Zn2Hg2SeSTe2 (Pmm2) | PBE+D3(BJ) | atomic volume: 28.0 Å3/atom
AsTaO4 (Pnna, no. 52) | SevenNet-0 (machine-learned potential) | atomic volume: 13.8 Å3/atom
titanium manganese oxide (TiMnO4) (Cmmm, no. 65) | PET-OMat-S (machine-learned potential) | atomic volume: 10.2 Å3/atom
CuS (Fm-3m) | SevenNet-l3i5 (machine-learned potential) | atomic volume: 14.7 Å3/atom [measured: CuS (P63/mmc): volume 17.01 Å³/atom (diffraction)]
cubic AgTaO3, +4.5% biaxial strain in the (001) plane | PBEsol | atomic volume: 13.3 Å3/atom [measured: unstrained AgTaO3 (R3c): volume 12.10 Å³/atom (diffraction)]
Co-Ga compound CoGa3 (P42/mnm, no. 136), +2% uniaxial strain along [100] | SevenNet-l3i5 (machine-learned potential) | atomic volume: 16.1 Å3/atom [measured: unstrained CoGa3 (P42/mnm): volume 15.60 Å³/atom (diffraction)]
Ge7Si (P3m1) | PET-MAD-S 1.6 (machine-learned potential) | atomic volume: 22.6 Å3/atom
Ba2TiSnO6 (Fm-3m), at 8 GPa | SevenNet-0 (machine-learned potential) | atomic volume: 13.2 Å3/atom
TiAs (Fm-3m) | WC | atomic volume: 16.8 Å3/atom
BN (P-6m2) | r2SCAN+rVV10 | atomic volume: 8.7 Å3/atom [measured: BN (F-43m): volume 5.91 Å³/atom (diffraction)]
niobium molybdenum platinum silicide (NbMoPt4Si6) (Pm, no. 6), -1% uniaxial strain along [010] | MACE-MPA-0 (machine-learned potential) | atomic volume: 15.0 Å3/atom
iridium platinum nickel silicide (IrPtNi6Si8) (Pm, no. 6), +1.2% biaxial strain in the (001) plane | PET-OMat-S (machine-learned potential) | atomic volume: 13.0 Å3/atom
ordered Hf0.25Zr0.75S2 (Cmmm, no. 65) | MACE-MPA-0 (machine-learned potential) (remark: doubtful: it relaxed to a cell whose proportions differ from the given one's by over 8%) | atomic volume: 20.4 Å3/atom
ordered Si0.5Ge0.5 (C2/m, no. 12), +1.5% biaxial strain in the (100) plane | PET-OMat-S (machine-learned potential) | atomic volume: 22.5 Å3/atom
niobium vanadium nitride (Nb5VN3) (Cm, no. 8) | PET-MAD-S 1.6 (machine-learned potential) | atomic volume: 13.0 Å3/atom
TeSe2 (P43212, no. 96), +1% biaxial strain in the (110) plane | PET-OMAD-S (machine-learned potential) | atomic volume: 29.4 Å3/atom
ordered GeS0.5Te0.5 (Pm, no. 6), -0.8% biaxial strain in the (100) plane | PBE | atomic volume: 25.9 Å3/atom
lanthanum lutetium yttrium oxide (LaLuY2O6) (Pm, no. 6), -2% uniaxial strain along [010] | PBEsol | atomic volume: 13.8 Å3/atom
Si2CGe (P-4m2, no. 115), -2% uniaxial strain along [100] | PBE | atomic volume: 15.2 Å3/atom
cobalt palladium germanide (CoPdGe2) (P21, no. 4), -2% biaxial strain in the (001) plane | SevenNet-l3i5 (machine-learned potential) | atomic volume: 14.5 Å3/atom
IrCo3GeSi3 (R3, no. 146), at 4.5 GPa | PBEsol | atomic volume: 11.4 Å3/atom
CdSiMoO6 (P312, no. 149) | r2SCAN | atomic volume: 11.3 Å3/atom
Zn3TeO6 (R3, no. 146) | SevenNet-l3i5 (machine-learned potential) | atomic volume: 11.3 Å3/atom [measured: Zn3TeO6 (C2/c): volume 11.32 Å³/atom (293 K, diffraction)]
ordered Ca0.5Ba0.5S (R-3m, no. 166) | SevenNet-0 (machine-learned potential) | atomic volume: 28.2 Å3/atom